Compound & Space group & System & Method & Remark & Result & experiment \\
\hline
Nb$_{2}$WMo$_{9}$ & Immm, no. 71 & - & DFT-PBEsol & - & formation energy from the elements -0.06 eV per atom & - \\
Cu$_{2}$InAlSe$_{4}$ & I$\bar{4}$2m, no. 121 & - & SCAN & - & V/N 22.8 Å³ per atom & - \\
SiP & R3m & at 2 GPa & HSE12s & - & calculated minimum vertical band gap 2.570 eV & SiP (Cmc21) at ambient pressure: band gap = 1.71 eV \\
In$_{3}$AlAs$_{2}$Sb$_{2}$ & Pmm2, no. 25 & - & DFT-PBEsol & - & bulk modulus B$_{0}$ 51 GPa & - \\
BaSrPd$_{2}$Al$_{4}$ & Amm2, no. 38 & - & DFT-PBEsol & without LO-TO splitting & top zone-centre optical mode 314 cm-1 & - \\
In$_{2}$Al$_{2}$As$_{3}$Sb & R3m, no. 160 & - & DFT-PBEsol & without LO-TO splitting & top zone-centre optical mode 349 cm-1 & - \\
Ga$_{3}$B$_{2}$P$_{5}$ & Imm2, no. 44 & - & DFT (LDA) & - & formation energy from the elements -0.28 eV per atom & - \\
W$_{3}$Mn & Cmmm, no. 65 & - & r2SCAN+rVV10 & - & net magnetic moment μ 0.56 μB per atom & - \\
NaAgCdS2 & P3m1 & - & DFT-PBEsol & without LO-TO splitting & top zone-centre optical mode 238 cm-1 & - \\
Rb2KI3 & P-3m1 & - & DD-RSH-CAM & - & calculated bandgap energy 6.41 eV & - \\
CsYSeTe & R3m, no. 160 & - & DFT-r2SCAN & without LO-TO splitting & top zone-centre optical mode 193 cm-1 & - \\
Ti$_{4}$AuC$_{2}$S & P$\bar{6}$m2, no. 187 & - & DFT-PBEsol & - & intrinsic resistivity at 300 K 60.5 μΩ-cm & - \\
Mg$_{6}$SiO$_{8}$ & Fm$\bar{3}$m, no. 225 & - & DFT-r2SCAN & - & electron effective mass m* 0.39 mₑ & - \\
CdMoF6 & R-3 & - & DFT-r2SCAN & - & lowest ω$_{opt}$(Γ) (< 0 if imaginary) 100.4 cm-1 & - \\
Pt4Cu3 & R3 & - & DFT-HSE06 & - & lowest ω$_{opt}$(Γ) (< 0 if imaginary) 92.26 cm-1 & - \\
chalcopyrite ZnGeAs$_{2}$ & - & - & DFT-PBEsol & - & lowest ω$_{opt}$(Γ) (< 0 if imaginary) 66.37 cm-1; mean κ$_{lat}$ (T = 300 K) 17.50 W m⁻¹ K⁻¹; κ$_{L}$ perpendicular to c at room temperature 17.05 W m⁻¹ K⁻¹; κ$_{ph}$ ∥ c at room temperature 18.39 W m⁻¹ K⁻¹; mean κ$_{lat}$ of the monoisotopic crystal at room temperature 17.96 W m⁻¹ K⁻¹ & thermal conductivity = 0.114 W/(cm K), or 11.4 W/(m K) (chalcopyrite), thermal conductivity = 0.11 W/(cm K) (300 K), thermal conductivity = 11 W/(m K) (300 K) \\
Mg4HgSeTe4 & Imm2 & - & DFT-HSE06 & - & V/N 32.6 Å³ per atom & - \\
RuCo$_{3}$Al$_{4}$ & P4/mmm, no. 123 & - & DFT-r2SCAN & - & lowest ω$_{opt}$(Γ) (< 0 if imaginary) 123.0 cm-1 & - \\
Pb$_{4}$Se$_{3}$Te & R$\bar{3}$m, no. 166 & - & DFT-r2SCAN & - & V/N 30.7 Å³ per atom & - \\
AlScN$_{2}$ & C2/m, no. 12 & - & DFT-r2SCAN & - & distance from aluminum to the closest atom in its first coordination shell 2.045 Å; distance from Al to its farthest first-shell neighbor 2.192 Å & - \\
AgAu$_{2}$InSb$_{2}$ & P$\bar{4}$m2, no. 115 & - & DFT-PBEsol & - & formation energy from the elements -0.05 eV per atom & - \\
ZnInAlSe3Te & P1 & - & PET-OMAD-S (machine-learned potential) & - & isotropic shear modulus μ (Hill approximation) 20.85 GPa; aggregate Young's modulus Y (VRH) 52.54 GPa; polycrystalline Poisson's ratio ν (Hill average) 0.260; longitudinal acoustic velocity (polycrystalline average) 3.543 km s⁻¹; shear sound speed (polycrystalline) 2.019 km s⁻¹; θ$_{D}$ from elastic constants 224.1 K & - \\
In$_{2}$GaAlN$_{4}$ & R3m, no. 160 & - & DFT-HSE06 & - & calculated bandgap energy 1.63 eV & - \\
HgZn$_{4}$Se$_{2}$Te$_{3}$ & R3m, no. 160 & +2.4% axial strain along [11$\bar{2}$0] at fixed cross-section & DFT-HSE06 & - & calculated minimum vertical band gap 0.586 eV & - \\